Simulation summary

According to PBEsol, rock-salt sodium hydride (-2.25% biaxial strain in (001), no Poisson relaxation) has a static relative permittivity of 8.9.
According to PBE, MgZn3O4 (P3m1) (-3% uniaxial strain along [0001]) (remark: doubtful) has a static relative permittivity of 9.1.
At the PBEsol level, Na4HgAs2 (R-3m) (remark: doubtful) shows a static relative permittivity of 10.8.
In experiments on AlP (F-43m), the static permittivity is 9.8 (300 K). At the PBEsol+D3(BJ) level, wurtzite aluminum monophosphide (P6$_3$mc, no. 186) shows a static relative permittivity of 10.5.
According to PBE, CaCdZn$_6$S$_8$ (P$\bar{4}$2m, no. 111) has a static relative permittivity of 9.4.
At the PBE level, cesium silicofluoride (Fm$\bar{3}$m, no. 225) shows a static relative permittivity of 5.7.
According to PBE, ordered Mg$_{0.5}$Zn$_{0.5}$O (P$\bar{4}$m2, no. 115) (biaxially strained by -1.5% in the (001) plane) has a static relative permittivity of 7.6.
At the PBEsol level, NaBiS2 (R-3m) (-0.8% biaxial strain in the (0001) plane) shows a static relative permittivity of 35.9.
According to PBEsol, Al3AsP2 (P3m1) has a static relative permittivity of 10.9.
In the lab, SrF2 (Fm-3m) at ambient pressure shows a static permittivity of 6.45 (single crystal, 300 K, at 8.5 GHz). At the PBE+D4 level, cubic strontium difluoride (8 GPa) shows a static relative permittivity of 5.9.
At the PBE level, ordered Ge$_{0.5}$Si$_{0.5}$C (P$\bar{4}$m2, no. 115) (biaxially strained by -2.25% in the (001) plane) shows a static relative permittivity of 10.6.
In experiments on unstrained KNbO3 (perovskite, Amm2), the static permittivity is 700 (298 K). According to PBE, tetragonal perovskite potassium metaniobate (biaxially strained by -2.4% in the (001) plane) has a static relative permittivity of 55.0.
According to PBEsol, ordered Mg$_2$Ge$_{0.5}$Sn$_{0.5}$O$_4$ (P2/m, no. 10) has a static relative permittivity of 12.0.
At the PBE level, ordered In$_{0.25}$Al$_{0.75}$N (P3m1, no. 156) shows a static relative permittivity of 10.0.
At the PBE level, Li$_3$AgCl$_3$Br (I4mm, no. 107) (ε_[110] = -1%, uniaxial) shows a static relative permittivity of 12.5.
At the PBEsol level, O3-NaRhO$_2$ (R$\bar{3}$m, no. 166) (biaxially strained by -1.5% in the (0001) plane) shows a static relative permittivity of 10.0.
In experiments on ZnO (P63mc), the static permittivity is 8.33. At the PBE level, body-centered tetragonal zinc monoxide (remark: doubtful) shows a static relative permittivity of 10.3.
At the PBE+D3(BJ) level, Hf$_2$ZrS$_6$ (P$\bar{3}$m1, no. 164) (ε_[1$\bar{1}$00] = -0.75%, uniaxial) shows a static relative permittivity of 33.0.
According to PBEsol, ordered Sc$_{0.5}$In$_{0.5}$N (R$\bar{3}$m, no. 166) (+1.6% biaxial strain in (0001), no Poisson relaxation) has a static relative permittivity of 53.1.
Experiment gives unstrained BN (phase not stated) a static permittivity of 4.2 (ceramic, 298 K, at 1 MHz). At the PBEsol level, wurtzite boron nitride (uniaxial strain ∥ [0001]: +3%, transverse dimensions constant) shows a static relative permittivity of 7.1.
Experimentally, unstrained HfO2 (phase not stated) has a static permittivity of 25 (bulk value). At the PBEsol level, HfO2 (P42/nmc) (+2% uniaxial strain along [001]) (remark: doubtful) shows a static relative permittivity of 84.0.
In the lab, AgI (F-43m) shows a static permittivity of 10 (sphalerite). According to PBE, γ-silver monoiodide has a static relative permittivity of 7.4.
Measurements on GeO2 (P42/mnm) find a static permittivity of 14.5 (single crystal, in the basal plane, infrared reflectance). According to PBEsol, alpha-quartz germanium(IV) oxide has a static relative permittivity of 6.4.
In the lab, Ge (cubic, Fd-3m) shows a static permittivity of 16 (298 K). At the PBE level, Ge (P43212) (remark: doubtful) shows a static relative permittivity of 38.6.
According to PBEsol, Ca3CdO4 (Cmmm) (-1.5% uniaxial strain along [100], other dimensions held) has a static relative permittivity of 15.1.
According to PBEsol, Be2Zn2S3Se (P3m1) has a static relative permittivity of 8.3.
At the PBEsol level, ScInGaN3 (P3m1) shows a static relative permittivity of 46.9.
In experiments on unstrained GaN (wurtzite, P63mc), the static permittivity is 8.9. At the PBE level, gallium mononitride (biaxially strained by +4.5% in the (0001) plane) (remark: doubtful) shows a static relative permittivity of 12.7.
As measured, CsCl (Pm-3m) at ambient pressure has a static permittivity of 7.2. According to PBEsol, rock-salt caesium chloride (Fm$\bar{3}$m, no. 225) (3 GPa) has a static relative permittivity of 4.9.
According to PBE, Li2TaNbS6 (R3) (+2% biaxial strain in the (0001) plane, other dimensions held) (remark: doubtful) has a static relative permittivity of 63.8.
At the PBEsol level, Y2InN3 (P-3m1) shows a static relative permittivity of 43.0.
Measurements on unstrained C (diamond, Fd-3m) find a static permittivity of 5.68 (bulk). At the PBEsol level, 4H diamond (carbon) (ε_[0001] = +0.8%, uniaxial) shows a static relative permittivity of 5.9.